Task: estimate the hybrid DFT (HSE06) result for Ag4C2S5O (P1, No. 1).
Answer: theoretical bandgap energy 1.5 eV

Q: What does DFT-LDA give for Sn7C (Pm)?
A: The theoretical bandgap energy is 0.0 eV.

Task: estimate the hybrid DFT (HSE06) result for AlRu3Sc2 (Cmmm, No. 65).
Answer: Debye characteristic temperature from elastic data 424.2 K

Task: estimate the GAM result for delta-AuSn (P63/mmc).
Answer: atomic volume 26 Å^3/atom
When it is measured, the volume is 22.35 Å³/atom (diffraction).

Q: What does optB86b-vdW give for Ag3ZrF7 (Cm)?
A: The theoretical direct band gap is 1.651 eV.

Q: What does DD-r²SCANH give for AlGaB2As2P2 (Pm, No. 6)?
A: The theoretical bandgap energy is 1.1 eV.

Task: estimate the GFN1-xTB (tight binding) result for zinc-blende indium nitride (uniaxial strain ε = +2% along [110]).
Answer: strain-induced change in total energy 1.848 meV atom⁻¹ and uniaxial stress σ (positive in tension) 1.730 GPa

Q: What does DFT (r2SCAN) give for ZnCuY2 (P4/mmm, No. 123)?
A: The atomic volume is 22 Å^3/atom.

Task: estimate the mBJ result for wurtzite beryllium oxide (uniaxial strain ε = +1.2% along [1-100]).
Answer: theoretical bandgap energy 9.5 eV
In experiments on unstrained BeO (P63mc), the band gap is 10.6 eV.

Q: What does PET-OMat-S (machine-learned potential) give for HgPb2ZnS4 (P-42m, No. 111) (remark: doubtful: the cell is unstable against strain in DFT)?
A: The elastic stiffness constant C11 is 47.09 GPa, the elastic stiffness constant C12 is 37.29 GPa, the elastic stiffness constant C13 is 40.01 GPa, the elastic stiffness constant C33 is 59.53 GPa and the elastic stiffness constant C44 is -25.46 GPa.

Task: estimate the DFT (PBEsol) result for AlGa2In3N6 (P3m1, No. 156) (remark: doubtful: the gap is so narrow that the bands may be inverted).
Answer: reciprocal of the direction-averaged inverse hole effective mass 0.208 m0

Q: What does vdW-DF2 give for RuSrTeO6 (P312, No. 149)?
A: The largest local magnetic moment (spin contribution) is 1.498 μ_B.

Task: estimate the hybrid DFT (HSE06) result for MgAuZn2Se4 (I-42m).
Answer: formation energy per atom -0.7 eV/atom

Task: estimate the hybrid DFT (HSE06) result for Bi3SbO2Se4 (Cm, No. 8).
Answer: theoretical bandgap energy 1.6 eV

Task: estimate the rVV10 result for boron monoselenide (R-3m, No. 166) (remark: without LO-TO splitting).
Answer: highest optical phonon frequency at Γ 1014 cm^-1

Q: What does SCAN give for IrPS (P213, No. 198) (remark: doubtful: it includes the strain energy of another functional's geometry)?
A: The formation energy per atom is -0.9 eV/atom.

Q: What does hybrid DFT (HSE06) give for Cd2Ge2AsP3 (C2, No. 5) (uniaxial strain ε = -2% along [100])?
A: The atomic volume is 23 Å^3/atom.

Task: estimate the DFT (PBEsol) result for AgPdLaMg (R3m, No. 160).
Answer: formation energy per atom -0.5 eV/atom

Q: What does hybrid DFT (HSE06) give for AgMoFr2Cl6 (Fm-3m, No. 225)?
A: The atomic volume is 29 Å^3/atom.

Task: estimate the MS2 result for BaNaAs (F-43m, No. 216) (remark: doubtful).
Answer: reciprocal of the direction-averaged inverse hole effective mass 1.177 m0

Task: estimate the DFT (PBEsol) result for Mg2PtSrSi (I4mm, No. 107).
Answer: bulk resistivity × MFP, basal plane 24.76 10⁻¹⁶ Ω m², ρ0 × λ (∥ c) 10.53 10⁻¹⁶ Ω m², Voigt-Reuss-Hill Poisson ratio ν_VRH 0.303, longitudinal sound velocity vl (polycrystalline) 4.319 km/s, speed of sound (shear waves, polycrystal) 2.296 km/s and Debye characteristic temperature from elastic data 273.6 K

Task: estimate the Stillinger-Weber (force field) result for Hg3Zn3Se2S4 (Cm, No. 8).
Answer: atomic volume 23 Å^3/atom

Q: What does DFT (r2SCAN) give for AgLaBa2F8 (I4/mmm, No. 139)?
A: The formation energy per atom is -3.7 eV/atom.

Task: estimate the DFT-LDA result for B19 PdTi.
Answer: average DOS within approximately ±0.2 eV of the Fermi level 1.200 states/eV per atom and mean Fermi velocity ⟨vF⟩ 2.839 10⁵ m/s